| Compound | Space group | System | Theory | Remark | E_vac − E_CBM [eV] | experimental value |
|---|---|---|---|---|---|---|
| Mg2Si | Pnma | (001) surface, 4.0 Å film | r2SCAN+D4 | - | 2.95 | - |
| Mg2C3 | C2/m | (100) surface, 4.7 Å film | N12-SX | - | 2.15 | - |
| cubic Cs2SiH6(110) | Fm-3m, No. 225 | thickness t = 8.9 Å | GGA-PBEsol | - | 2.06 | - |
| rhombohedral YAgOSe(11-20) | R-3m, No. 166 | thickness t = 9.9 Å | r2SCAN+rVV10 | - | 3.89 | - |
| SrB2C2 | - | (100)-oriented film, approximately 8 Å in thickness, {110}-oriented with respect to the parent tetragonal axes | HISS | - | 3.18 | - |
| hexagonal germanium monosulfide (GeS) | P6_3mc, No. 186 | two-dimensional structure, 2 ML | r2SCAN+rVV10 | doubtful | 4.64 | GeS (Pnma): electron affinity 4.11 eV (photoemission ionisation energy minus band gap) |
| tetragonal rubidium hexachlorotellurate (Rb2TeCl6) | I4/m, No. 87 | (101) facet, thickness t = 5.9 Å | r2SCAN meta-GGA | - | 3.32 | - |
| orthorhombic BiSF | Pnma, No. 62 | two-dimensional structure, 2 ML | DFT-LDA | - | 4.40 | - |